{"compound": "SnSe2", "system": "sheet, -1.2% biaxial strain in its plane", "method": "DFT-PBEsol", "calculated band gap [eV]": 0.68}
{"compound": "monoclinic W₂MoS₃Se₃", "space_group": "Cm", "system": "under biaxial strain of +0.8% in the (001) plane", "method": "mBJ", "calculated band gap [eV]": 1.07}
{"compound": "tetragonal Al₅P₂As₂Sb", "space_group": "I-4m2", "method": "HSE06+D3(BJ)", "calculated band gap [eV]": 1.61}
{"compound": "trigonal tin platinum sulfide (SnPt₂S₆)", "space_group": "P-3m1", "system": "+2% (0001) biaxial strain, out-of-plane dimension fixed", "method": "DFT-HSE06", "calculated band gap [eV]": 0.84}
{"compound": "monoclinic Sn₄S₃Se₅", "space_group": "Cm", "system": "50% unlike-species pairs, Cm ordering", "method": "DFT (LDA)", "calculated band gap [eV]": 0.51}
{"compound": "cubic perovskite PbSnO₃", "system": "in the unit cell of BaSnO₃", "method": "DFT-r2SCAN", "calculated band gap [eV]": 1.66, "lab value": "unstrained PbSnO3 (Fd-3m): band gap = 2.8 eV (powder, UV-vis diffuse reflectance)"}
{"compound": "aluminum nitride (AlN)", "system": "two-dimensional (2D) nanosheet", "method": "HSE06@PBE", "calculated band gap [eV]": 4.13}
{"compound": "orthorhombic cesium gold oxide (CsAuO)", "space_group": "Cmcm", "method": "DFT-HSE06", "calculated band gap [eV]": 2.47}